Task: estimate the HSE06@PBE result for ordered Sn<sub>0.5</sub>Ge<sub>0.5</sub>Se in Cmc2<sub>1</sub> (under biaxial strain of +2.4% in the (100) plane).
Answer: calculated minimum direct energy gap 0.554 eV

Task: estimate the HSE06@PBE result for ordered Ge<sub>0.25</sub>Si<sub>0.75</sub> in P2/m (under biaxial strain of +0.8% in the (001) plane) (remark: doubtful: a single step from semilocal orbitals may not be sound here).
Answer: calculated minimum direct energy gap 0.786 eV

Q: What does DFT (PBE) give for ordered W<sub>0.5</sub>Mo<sub>0.5</sub>S<sub>2</sub> in P-6m2 (under biaxial strain of -1% in the (0001) plane)?
A: The calculated minimum direct energy gap is 1.670 eV.
Experiment gives unstrained W0.5Mo0.5S2 (alloy, P63/mmc) a smallest direct gap of 1.86 eV (300 K, A exciton transition energy, exciton binding not added).

Q: What does DFT (PBE) give for open-framework Si (Si24) in Cmcm (ε_[010] = -3.6%, uniaxial)?
A: The calculated minimum direct energy gap is 0.421 eV.
When unstrained Si (Cmcm) is measured, the smallest direct gap is 1.39 eV (powder, optical absorption edge).

Q: What does PBE+D3 give for ordered Mg<sub>0.5</sub>Zn<sub>0.5</sub>O in C2/m (ε_[100] = -1.2%, uniaxial)?
A: The calculated minimum direct energy gap is 2.393 eV.
As measured, Mg0.5Zn0.5O (alloy, P63mc) has a band gap of 4.5 eV (film).

Task: estimate the DFT (r2SCAN) result for Ba<sub>3</sub>ZrTi<sub>2</sub>O<sub>9</sub> in Pmm2 (under 16 GPa).
Answer: calculated minimum direct energy gap 2.672 eV

Q: What does HSE06@PBE give for ordered GaTe<sub>0.5</sub>Se<sub>0.25</sub>S<sub>0.25</sub> in P3m1?
A: The calculated minimum direct energy gap is 0.631 eV.

Task: estimate the GW (G0W0 from PBE) result for LuNbO<sub>4</sub> in P-4m2 (remark: doubtful: the step to a band edge, which was taken from another method's bands, may not hold here).
Answer: calculated minimum direct energy gap 1.606 eV

Task: estimate the DFT (PBEsol) result for Sn5S8Se2 in P-3m1.
Answer: calculated minimum direct energy gap 1.115 eV

Task: estimate the LAK result for an atomically thin sheet of WS<sub>2</sub>.
Answer: calculated minimum direct energy gap 1.918 eV

Task: estimate the PBE+D3 result for Al<sub>3</sub>AsSb<sub>2</sub> in Imm2.
Answer: calculated minimum direct energy gap 0.998 eV

Q: What does SCAN give for ZrMoO<sub>5</sub> in I4mm?
A: The calculated minimum direct energy gap is 1.205 eV.